Computed values

Formula & Symmetry & Method & Volume [Å³/atom] & lab value \\
\hline
Hf3Zr3NiTe2 & Amm2 & r²SCAN & 20.8 & - \\
AcYCF2 & P3m1 & r2SCAN+rVV10 & 17.3 & - \\
rhombohedral Bi2Se3 & - & r2SCAN+rVV10 & 29.1 & volume 28.38 Å³/atom (diffraction) \\
Rh2MnMo & I4/mmm & r²SCAN & 14.1 & - \\
PdBe5 & F-43m & r2SCAN+rVV10 & 8.8 & - \\
BaMg7Hg2 & P4/mmm & GGA-PBEsol & 24.0 & - \\
Ag3Yb & I4/mmm & GGA-PBE & 20.8 & - \\
CuCaI & P-3m1 & r2SCAN+rVV10 & 28.8 & - \\